Task: estimate the r2SCAN+rVV10 result for monoclinic As₈Be₇Mg₅ in P2₁/m, No. 11.
Answer: net spin moment 0.0 μB/atom

Task: estimate the r2SCAN+rVV10 result for CoGeMoSe6 in P3m1.
Answer: theoretical density 6.37 g/cm^3, energy relative to competing phases 107 meV/atom, crystal binding energy relative to isolated atoms 3.84 eV per atom and density of states at the Fermi level 0.30 per eV per atom

Q: What does r2SCAN+rVV10 give for monoclinic AlO₃SSb in P2₁/c, No. 14?
A: The net spin moment is 0.0 μB/atom.

Q: What does the RPA on a reaction (on r2SCAN's orbitals) give for trigonal GeInTe₃ in P3̄1m, No. 162?
A: The energy needed to release solid Te (RPA) is 0.18 eV per Te atom.

Task: estimate the DFT (r2SCAN) result for triclinic BaGa₂GeTe₅ in P1̄, No. 2.
Answer: theoretical density 4.95 g/cm^3, energy relative to competing phases 48 meV/atom and crystal binding energy relative to isolated atoms 3.26 eV per atom

Task: estimate the PBEsol+DMFT at 600 K result for monoclinic O₃SiV in C2/c, No. 15 (double counting: following, bands: pbesol, kelvin: 600).
Answer: minimum of the magnetic-ion character at the VBM and at the CBM (DMFT, 0 if gapless or if the gap is set by a wide band) 0.00 %

Task: estimate the DFT (r2SCAN) result for Li2IrTeSe5 in P21/c.
Answer: theoretical density 6.26 g/cm^3, energy relative to competing phases 28 meV/atom, crystal binding energy relative to isolated atoms 3.40 eV per atom and density of states at the Fermi level 0.36 per eV per atom

Q: What does r2SCAN+U give for triclinic Co₂Fe₆O₂₀P₃V in P1, No. 1?
A: The net spin moment is 0.0 μB/atom.

Q: What does DFT (r2SCAN) give for monoclinic Ca₂MnNb₂NiO₁₂Sr₂(111̄) in Cc, No. 9?
A: The surface energy γ is 1.4 J/m².

Q: What does r2SCAN+U give for monoclinic AlInNi₂O₅ in C2/m, No. 12?
A: The cell volume per atom is 10 Å³/atom.

Q: What does DFT (r2SCAN) give for orthorhombic CuGeIn₂O₆ in Ibca, No. 73?
A: The E_f is -1.6 eV per atom.

Task: estimate the r2SCAN+U result for monoclinic Cu₂F₈Ni in P2/c, No. 13.
Answer: cell volume per atom 11 Å³/atom

Task: estimate the r2SCAN+U result for the (100) surface of NdCu3Fe4O12 in Im-3.
Answer: surface energy γ 1.3 J/m²

Measurements on BiNiO3 (P-1) find an ordered moment of 1.76 μB (for Ni, 5 K, neutron powder diffraction).
Task: estimate the r2SCAN+U result for rhombohedral BiNiO₃ in R3, No. 146.
Answer: maximum local magnetic moment 1.67 μB, saturation magnetization 0.00 T and energy by which FM order is favored over the best competing order -51 meV per magnetic atom

Task: estimate the DFT (r2SCAN) result for the (0001) surface of TiTaB4 in P6/mmm.
Answer: surface energy γ 3.4 J/m²

Q: What does r2SCAN+rVV10 give for LaMg3As3 in Pnnm?
A: The net spin moment is 0.0 μB/atom.